When Hf3S8Sn [P-3m1] (+1% biaxial strain parallel to (0001)) is calculated with PBE+D3(BJ), the lattice parameter along the a axis is 3.651 angstrom, the c lattice constant is 22.98 angstrom, the density ρ is 5.699 g/cc, the mean nearest-neighbor separation is 2.555 angstrom, the min. S–1NN distance is 2.547 angstrom and the largest S–ligand distance in the first coordination shell is 2.577 angstrom. When A-type O3Y2 is calculated with PBEsol0, the theoretical minimum vertical band gap is 6.808 eV. Experiment gives O3Y2 (Ia-3) an optical gap of 5.61 eV (polycrystal, Tauc analysis of the UV absorption edge). We ran GGA-PBEsol on a 2D slab of SSeTi (isotropic in-plane strain of +2%) and found that its mean density of states in a window of roughly ±0.2 eV centred on EF is 0.215 states/eV per atom, its E_strain is 4.640 meV per atom and its mean in-plane stress (σxx + σyy)/2 (negative in compression) is 1.533 N/m. We ran GGA-PBEsol on LaO6Y3 [Cm] (under uniaxial strain of +0.8% in the [001] direction) and found that its E_strain is 0.160 meV per atom and its σ (uniaxial, tension positive) is 0.463 GPa. We ran PET-OMat-S (machine-learned potential) on MoN2Ti [P4/mmm] and found that its elastic stiffness c44 is 40.96 GPa, its polycrystalline Poisson's ratio ν (Hill average) is 0.363, its polycrystalline longitudinal sound velocity is 7.370 km s⁻¹, its transverse wave speed cT in a polycrystalline solid is 3.414 km s⁻¹ and its θD from the mean sound velocity is 534.0 K. When β-GaN is calculated with PET-OMat-S (machine-learned potential), the bulk modulus B is 166 GPa. As measured, GaN (wurtzite, P63mc) has a bulk modulus of 207 GPa (single crystal, X-ray diffraction). When CGePbSn [R3m] is calculated with DFT-LDA, the volume is 22.0 Å^3/atom. When FePt [R-3m] is calculated with GGA-PBE, the net magnetization is 1.58 μB per atom. Experimentally, FePt (L1_0, P4/mmm) has a saturation moment per atom of 1.7 μB (approximate value, magnetometry). We ran GW (G0W0 from PBE) on 2H-S2Sn (-2.4% biaxial strain parallel to (0001)) and found that its theoretical energy gap is 2.18 eV. When S2Sn (P-3m1) is measured, the band gap is 2.2 eV (n-type). When Ag3CuNi2Sn2 [Pm] (-1% biaxial strain parallel to (001)) is calculated with GGA-PBEsol, the theoretical energy gap is 0.00 eV. When O6Si2Zr [C2] (under uniaxial strain of +3.6% in the [010] direction) is calculated with GGA-PBEsol, the lattice parameter along the a axis is 9.885 angstrom, the b-axis lattice constant is 5.072 angstrom, the c lattice constant is 5.822 angstrom, the density ρ is 2.771 g/cc, the mean nearest-neighbor separation is 1.669 angstrom and the min. Zr–1NN distance is 1.936 angstrom. We ran GGA-PBE on Mg3CO [Cmme] (at 4 GPa) and found that its lattice parameter along the a axis is 7.212 angstrom, its b-axis lattice constant is 7.384 angstrom, its c lattice constant is 5.065 angstrom, its density ρ is 2.485 g/cc, its mean nearest-neighbor separation is 2.168 angstrom and its min. O–1NN distance is 2.244 angstrom. When Ni2TeO [P4/mmm] is calculated with GGA-PBEsol (remark: not the ground state), the density ρ is 7.589 g/cc, the mean nearest-neighbor separation is 2.397 angstrom, the lattice parameter along the a axis is 3.451 angstrom, the c lattice constant is 4.795 angstrom and the avg. NN distance at the Te site (6 neighbors) is 2.426 angstrom. We ran GGA-PBE on Ge2Pd2Pt3Si3 [Cmmm] (remark: doubtful: it includes the strain energy of another functional's geometry) and found that its heat of formation is -0.16 eV per atom. We ran GGA-PBEsol on Ca2O6SnTi [P4/mmm] (P = 4 GPa) and found that its volume is 11.9 Å^3/atom. We ran PET-OMat-S (machine-learned potential) on BaGa2O6Sn [R32] and found that its lowest Γ-point phonon frequency excluding acoustic modes (imaginary reported as negative) is -231.6 cm-1.